Calculated properties

compound  space group  system  method  remark  result  experiment
CaGaAsO  P6$_{3}$mc, hexagonal  -  PBEsol  without LO-TO splitting  top optical phonon 618 cm-1  -
Cd$_{2}$Zn$_{4}$S$_{2}$TeSe$_{3}$  Cm, monoclinic  -1% [001] uniaxial strain  HSE06  -  computed band gap 1.81 eV  -
BaZnPb$_{6}$  P4/mmm, tetragonal  lattice fixed to that of BaZnIn$_{6}$  HSE06  -  computed band gap 0.00 eV  -
MgZnLa$_{2}$In$_{2}$  Cmcm, orthorhombic  -  r2SCAN  -  energy of formation -0.42 eV/atom  -
GeSiC  I-4m2  +1.5% biaxial strain in the (001) plane  GFN1-xTB (tight binding)  -  computed band gap 0.23 eV  -
BaSrPt2Ga3  Cm  -  PET-OMat-S (machine-learned potential)  -  volume 23.5 Å³/atom  -
TaPt$_{6}$Pb  P4/mmm, tetragonal  -  r2SCAN  -  density of states within about 0.2 eV of the Fermi level 0.487 states/eV per atom; shear modulus (Hill average) 48.06 GPa; Young's modulus (Hill average) 133.9 GPa; elastic constant C11 308.9 GPa; elastic constant C12 179.0 GPa; elastic constant C13 161.6 GPa  -
CdHg$_{3}$S$_{2}$Te$_{2}$  R3m, rhombohedral  -2% [1$\bar{1}$00] uniaxial strain  HSE06  -  computed band gap 0.00 eV  -
CaPt$_{6}$B$_{2}$  P6/mmm, hexagonal  at 1.5 GPa  PET-OMAD-S (machine-learned potential)  -  volume 16.0 Å³/atom  -
NiWS4  P2/c  -  MS0  -  computed band gap 0.00 eV  -
MoFeCa₂O₆  Fm-3m  -  mBEEF  -  density of states within about 0.2 eV of the Fermi level 0.164 states/eV per atom; spin polarisation near the Fermi level -100 %; largest spin moment on one atom 3.938 μB  MoFeCa2O6 (P21/c): ordered moment = 4 μB (for Fe, neutron diffraction)
C10H8Cl2CuI2N2  P-1  -  HSEsol  -  largest spin moment on one atom 0.660 μB  -
C$_{25}$H$_{23}$NS  C2, monoclinic  -  r2SCAN+D3(BJ)  doubtful  mean electron mass 2.78 m_e  -
PbO2  Pnma  +2% uniaxial strain along [010]  HSE06  doubtful  computed band gap 0.36 eV  unstrained PbO2 (β, P42/mnm): optical gap = 1.7 eV
GeSiO$_{4}$  I4$_{1}$md, tetragonal  -  PBEsol  -  static permittivity 13.1  -
B2 nickel monoaluminide  Pm$\bar{3}$m, cubic  -  PBEsol  -  volume 11.7 Å³/atom  volume = 11.96 Å³/atom (diffraction)
chalcopyrite zinc tin antimonide  -  -3% (110) biaxial strain  r2SCAN  doubtful: the gap is so narrow that the bands may be crossed or inverted  computed smallest direct gap 0.192 eV  unstrained ZnSnSb2 (chalcopyrite, I-42d): band gap = 0.4 eV (298 K)
Al$_{3}$In$_{2}$As$_{2}$Sb$_{3}$  Cm, monoclinic  -  PBEsol  -  energy of formation -0.17 eV/atom  -
In$_{2}$Ga$_{4}$AlSb$_{7}$  R3m, rhombohedral  -  r2SCAN  -  energy of formation -0.22 eV/atom  -
Co3Cu2AgSb6  R-3  -  HSE06  doubtful: it includes the strain energy of another functional's geometry  energy of formation 0.04 eV/atom  -
C$_{3}$H$_{6}$N$_{2}$S  P2$_{1}$/c, monoclinic  at 2 GPa  PBEsol+D3(BJ)  -  computed band gap 3.32 eV  -
AgCu$_{2}$AsSe$_{4}$  I$\bar{4}$2m, tetragonal  -  HSE06  -  volume 23.0 Å³/atom  -
PbHgS$_{2}$  P3m1, trigonal  -  PBEsol  -  energy of formation -0.24 eV/atom  -
LaIrSbO6  P312  -  HSE12s  -  net moment 0.11 μB/atom  -
SrYMg$_{4}$Pd$_{2}$  Amm2, orthorhombic  -  LDA  doubtful: it includes the strain energy of another functional's geometry  energy of formation -0.47 eV/atom  -
RbRh$_{3}$O$_{6}$  C2/m, monoclinic  -  PET-OMat-S (machine-learned potential)  -  shear modulus (Hill average) 27.41 GPa; Young's modulus (Hill average) 69.88 GPa; Poisson's ratio (Hill average) 0.275; longitudinal speed of sound in a polycrystal 4.234 km/s; transverse speed of sound in a polycrystal 2.360 km/s; elastic Debye temperature 307.1 K  -
Sr$_{2}$AgAuBi$_{2}$  P$\bar{4}$m2, tetragonal  +1% [100] uniaxial strain  r2SCAN  -  computed band gap 0.00 eV  -
KMn$_{2}$S$_{2}$  I4/mmm, tetragonal  -  r2SCAN  -  density 3.909 g/cm³; mean distance to the nearest neighbour 2.503 Å; lattice constant a 3.638 Å; lattice constant c 13.68 Å; mean distance from the Mn site to its 4 nearest neighbours 2.316 Å  -
TaRhCoZn  F-43m  -  rMS-RPBEl  -  net moment 0.25 μB/atom  -
Ir3PbB  R-3m  -  BEEF-vdW  doubtful: it includes the strain energy of another functional's geometry  energy of formation 0.04 eV/atom  -
Fe2CoPd3Ni2  R3m  at 1.5 GPa  EAM (force field)  -  volume 12.7 Å³/atom  -
C$_{6}$H$_{18}$Cl$_{4}$P$_{2}$Si  P2$_{1}$/c, monoclinic  -  PET-OMAD-S+D3(BJ) (machine-learned potential)  -  volume 10.3 Å³/atom  volume = 11.17 Å³/atom (120 K, diffraction)